Simulation summary

Formula; Symmetry; Case; measured; Theory; Remark; Result
Heusler InCu2La; -; neutral vacant La site, 32-atom cell, from the pure elements; -; DFT-PBEsol; doubtful; formation energy 1.49 eV
tetragonal CdAgSb3; I4mm, tetragonal; nanosheet, 2 layers; -; r²SCAN+SOC; doubtful; workfunction 4.86 eV
delta3-MoN; -; In dopant on a Mo site (site 2 of 2), 1 in 16; -; DFT (LDA); -; electronic DOS in a window of about ±0.4 eV centered on the Fermi energy 0.444 states/eV per atom
rhombohedral AlAgCu2Li4; R-3m, rhombohedral; -; -; DFT-PBE; -; electronic DOS in a window of about ±0.2 eV centered on the Fermi energy 0.351 states/eV per atom
trigonal In2AgNiPd(11-20) surface; P3m1, trigonal; 4.4 Å film; -; DFT-PBEsol; -; workfunction 4.38 eV
Co2Ni3Si10; Immm; -; -; DFT-r2SCAN; -; theoretical electronic band gap 0.00 eV
orthorhombic MoW2Ge2Si4; Fmm2, orthorhombic; neutral Ge antisite on the Si site (next to 4 Ge, 1 Mo, 1 Si and 4 W), 27-atom cell; -; DFT-r2SCAN; -; "mean radial displacement of the defect's first coordination shell (positive outward) 0.019 angstrom; largest displacement of a host atom 0.026 angstrom"
Pd(001) surface; -; 15.5 Å film; Pd (fcc, Fm-3m): mean surface energy = 2.1 J/m²; DFT-PBEsol; -; E_surf 1.90 J/m2
GaSb; -; -; -; PET-OMat-S (machine-learned potential); -; average volume per atom 30.0 Å^3/atom
Ta3Br6Cl2; -; nanosheet; -; DFT-PBEsol; -; "⟨dNN⟩ 2.542 angstrom; thickness between the outermost atoms 3.571 angstrom; a 6.897 angstrom; mean bond length at the Br site for 2-fold coordination 2.602 angstrom; mean bond length at the Cl site for 2-fold coordination 2.539 angstrom"
cubic Cu2O(111) surface; Pn-3m, cubic; 7.3 Å film; -; DFT-PBEsol; -; "⟨dNN⟩ 1.830 angstrom; film thickness t from the outermost nuclear positions 6.177 angstrom; minimum atomic pair distance r_min 1.813 angstrom"
CrSiTe3; -; sheet; -; DFT-HSE06; -; magnetization M 0.60 Bohr magnetons per atom
TiBi2AlO6; R-3; (11-20) surface, 11.1 Å film; -; DFT-r2SCAN; -; IP 4.75 eV
tetragonal NbTaMgO6(100) surface; P-421m, tetragonal; 4.7 Å film; -; DFT-PBEsol; -; E_surf 1.04 J/m2
B2 FeCo(110) surface; Pm-3m, cubic; 11.9 Å film; -; DFT-PBEsol; -; magnetization M 2.23 Bohr magnetons per atom
tetragonal TaSbO4F2; I-42m, tetragonal; -; -; DFT (LDA); -; average electron effective mass 0.43 m0
monoclinic ordered Na0.5Li0.5AlO2(010) surface; C2/m, monoclinic; 5.7 Å film; -; DFT-PBE; -; theoretical Eg^dir 3.579 eV
NbP; P-6m2; (11-20) surface, 10.0 Å film; -; DFT-PBE; -; "⟨dNN⟩ 2.503 angstrom; film thickness t from the outermost nuclear positions 8.313 angstrom; minimum atomic pair distance r_min 2.452 angstrom"
orthorhombic GaAl2BNP3; Amm2, orthorhombic; O dopant on a N site, 1 in 4; -; PBEsol+D3; doubtful: it includes the strain energy of another functional's geometry; energy of substitution -1.73 eV
monoclinic Mo2Zr2S7Br; Pm, monoclinic; close pair; -; revPBE; doubtful; electronic DOS in a window of about ±0.4 eV centered on the Fermi energy 0.326 states/eV per atom
orthorhombic NiPdGe2(100) surface; Pmn21, orthorhombic; 5.3 Å film; -; DFT-PBE; -; workfunction 4.40 eV
tetragonal Sn; I4/mmm, tetragonal; -; Sn (I41/amd): volume = 27.06 Å³/atom (298 K, diffraction); MACE-MPA-0 (machine-learned potential); -; average volume per atom 37.6 Å^3/atom
monoclinic SnPb3I8; P2/m, monoclinic; nanosheet, 2 layers; -; PBE+D3(BJ); -; EA 3.80 eV
orthorhombic AlBN2; Pmc21, orthorhombic; -; -; HSE06@PBE; -; "theoretical largest spacing between adjacent energy levels near the Fermi level 5.556 eV; theoretical occupied-unoccupied gap 5.556 eV"